Compound  Space group  System  Method  Remark  Result  experiment
Ca$_2$ZrSnO$_6$  No. 123  -  DFT (PBE)  -  crystal density 4.640 g/cc; mean distance to the closest neighbouring atom 2.207 Å; lattice parameter a 4.115 Å; lattice constant c 8.161 Å; Ca-site bond length averaged over the 12 nearest neighbours 2.902 Å  -
AlN  Fm-3m  -  MACE-MPA-0 (machine-learned potential)  -  G$_{VRH}$ 222.4 GPa; VRH-averaged elastic modulus E 514.0 GPa; elastic constant C$_{11}$ 445.2 GPa; elastic constant C$_{12}$ 150.5 GPa; elastic constant C$_{44}$ 293.1 GPa  AlN (P63mc): shear modulus = 128 GPa (isotropic average), Young's modulus = 320 GPa (ceramic, 170 W/m/K grade substrate)
BaSrHfTiO$_6$  No. 47  +1.5% [001] uniaxial strain  DFT (PBE)  -  elastic strain energy 2.289 meV per atom; axial stress under uniaxial loading (tensile positive) 3.732 GPa  -
1T-TiSe$_2$  -  ε$_{biax}$ = -2.4% in the (0001) plane  r2SCAN+rVV10  -  density of states within about 0.2 eV of the Fermi energy 0.238 states/eV per atom; average v$_F$ 4.138 10⁵ m/s; elastic strain energy 13.19 meV per atom; average in-plane normal stress (+ tensile, − compressive) -3.786 GPa  -
Be$_4$CuAl  No. 216  ε$_{biax}$ = -4.5% in the (110) plane  vdW-DF2  -  density of states within about 0.2 eV of the Fermi energy 0.142 states/eV per atom  -
GeFe$_2$O$_4$  No. 227  -  DFT (PBE)  -  lattice parameter a 8.453 Å; crystal density 5.461 g/cc; mean distance to the closest neighbouring atom 1.897 Å; min. O–1NN distance 1.804 Å; longest O–neighbour distance in the first coordination sphere 1.804 Å  a = 8.411 Å (spinel), density = 5.55 g/cm³ (spinel)
fluorite-type SnO2  Fm-3m  -  PET-OMat-S (machine-learned potential)  without LO-TO splitting  highest optical phonon frequency at Γ 504 cm⁻¹  SnO2 (rutile (cassiterite), P42/mnm): highest zone-centre phonon = 773 cm⁻¹ (Raman)
SiO$_2$  No. 198  -2.4% [110] uniaxial strain  DFT (PBEsol)  -  crystal density 2.232 g/cc; mean distance to the closest neighbouring atom 1.615 Å; min. O–1NN distance 1.605 Å; longest O–neighbour distance in the first coordination sphere 1.622 Å; mean transverse normal strain -0.401 %  unstrained SiO2 (amorphous, fused quartz fiber): density = 2.2 g/cm³
ZnGeCSe  No. 24  at a pressure of 20 GPa  DFT (PBEsol)  -  longest Ge–neighbour distance in the first coordination sphere 1.875 Å; volume change -13.37 %  -
Sr2FeO2Br2  I4/mmm  -  PBE+D3(BJ)  -  crystal density 5.158 g/cc; mean distance to the closest neighbouring atom 2.463 Å; lattice parameter a 4.058 Å; lattice constant c 16.53 Å; Fe-site bond length averaged over the 4 nearest neighbours 2.029 Å  -
GaAl$_3$O$_6$  No. 8  -  PET-MAD-S 1.6 (machine-learned potential)  -  average volume per atom 9.7 Å³/atom  -
3R-MoSe$_2$  -  -  GFN1-xTB (tight binding)  doubtful: it relaxed to a cell whose proportions differ from the given one's by over 8%  lowest ω$_{opt}$(Γ) (< 0 if imaginary) 131.2 cm⁻¹  -
B$_2$AlN$_3$  No. 44  -  DFT (PBEsol)  -  G$_{VRH}$ 216.7 GPa; VRH-averaged elastic modulus E 524.6 GPa; Poisson's ratio (Hill) 0.210; empirically estimated Vickers hardness 32.72 GPa; isotropic aggregate V$_P$ 13.07 km/s  -
PbSrTi$_2$O$_6$  No. 123  -  WC  -  reciprocal of the direction-averaged inverse hole effective mass 0.488 m₀  -
Co2NiSn6  P-3m1  -  vdW-DF-cx  -  density of states within about 0.2 eV of the Fermi energy 0.428 states/eV per atom  -
Lu4CoNi2Ge12  Pmm2  -  DFT (PBE)  -  formation enthalpy -0.48 eV/atom  -